{"formula": "indium aluminum antimonide InAl2Sb3", "sg": "P3m1, #156", "case": "(11-20) surface, 9.0 Å film", "xc": "HSE06@PBE", "calculated electronic band gap [eV]": 1.36}
{"formula": "ordered Mg0.5Zn0.5Cl2", "sg": "P2/m, #10", "case": "two-dimensional crystal, 2 layers", "xc": "HSE06", "calculated electronic band gap [eV]": 6.03}
{"formula": "ordered Sn0.25Si0.75", "sg": "I-42d, #122", "xc": "PBEsol", "calculated electronic band gap [eV]": 0.00}
{"formula": "ZrSe2", "case": "sheet", "xc": "HSE06@PBE", "calculated electronic band gap [eV]": 1.24}
{"formula": "ordered Zr0.25Ti0.75O2", "sg": "Cmmm, #65", "xc": "r2SCAN", "calculated electronic band gap [eV]": 2.33}
{"formula": "sodium tin antimonide NaSnSb", "sg": "P63mc, #186", "case": "(10-10) surface, 7.5 Å film", "xc": "HSE06", "calculated electronic band gap [eV]": 0.00}
{"formula": "CdAl2 intermetallic", "case": "(100) thin film, about 7 Å thick ({110} on the underlying cubic axes), with Li for the outermost Cd", "xc": "PBEsol", "calculated electronic band gap [eV]": 0.00}
{"formula": "SnSeS", "sg": "P1, #1", "case": "two-dimensional crystal, 1 layer", "measured": "SnSeS (alloy, P-3m1): band gap = 1.59 eV (nanostructure, diffuse reflectance)", "xc": "GLLB-SC", "calculated electronic band gap [eV]": 2.06}